First-principles data

At the r2SCAN+rVV10 level, Rb₄I₃ in I4/mmm shows a density of 3.57 g/cm³, an energy above competing phases of 60 meV/atom, a cohesive energy of 2.50 eV/atom and a states at Fermi level of 0.16 per eV per atom. According to DFT (PBE), Hf₃Pt in Cmcm has a density of 14.53 g/cm³, an energy above competing phases of 22 meV/atom, a cohesive energy of 6.73 eV/atom and a states at Fermi level of 1.19 per eV per atom. At the DFT (r2SCAN) level, Al₂SnO₅ in C2/c shows a bulk modulus of 230 GPa. At the RPBE against the same mixture level, K₃Na₂Lu₇O₁₃ in Pmn2₁ (compare: mixture) shows an energy in RPBE above the mixture of its competing phases of 27 meV per atom. At the hybrid DFT (HSE06) level, SbAs3TeS5 in P21 shows a calculated band gap of 1.78 eV. At the r2SCANh level, AgCuMnTe₂ in Cc shows a magnetic moment of 0.00 μB per atom. According to DFT (r2SCAN), V2NiSb6 in I4/m has a volume of 20.5 Å³ per atom. At the r2SCAN+U fit to orders, Monte Carlo level, V₂O₃F in Pc shows a Curie temperature by the fit to orders of 181 K. At the hybrid DFT (HSE06) level, Li₄H(NH₂)₃ in P1 (remark: without LO-TO splitting) shows a highest zone-center phonon of 3548 cm⁻¹. According to DFT (r2SCAN), Cu₃FeO₄ in P2₁/m has a largest atomic moment of 3.77 μB, a magnetisation of 0.00 T and a lead of parallel spins over the best other order of -28 meV per magnetic atom. At the DFT (r2SCAN) level, KAl(CO₃)₂ in R3̄m (non-spin-polarized) shows a volume of 11.2 Å³ per atom. According to DFT (r2SCAN), BaB₂O₃F₂ in P31m has a formation energy of -3.19 eV per atom. At the DFT (r2SCAN) level, ScV₄C₅ in R3̄m shows a bulk modulus of 284 GPa. At the hybrid DFT (HSE06) level, gamma-Li₃PS₄ shows a calculated least direct gap of 3.93 eV. According to r2SCAN+U, AgWF₈ in P4/nmm has a largest atomic moment of 0.35 μB, a magnetisation of 0.00 T and a lead of parallel spins over the best other order of -26 meV per magnetic atom. When CuAuSe4 (P21/m) is measured, the volume is 21.67 Å³/atom (diffraction). According to DFT (PBE), CuAuSe₄ in P2₁/m has a volume of 23.2 Å³ per atom.